Calculated properties

ordered Mg0.4Cd0.6S0.8Se0.2 in #160, under biaxial strain of -1.5% in the (10-10) plane by DSH → calculated direct band gap 2.737 eV
cubic antiperovskite Mg3NSb by GGA-PBEsol → calculated direct band gap 0.958 eV [experiment: Mg3NSb (Pm-3m): smallest direct gap = 1.3 eV (film, 295 K, optical absorption onset)]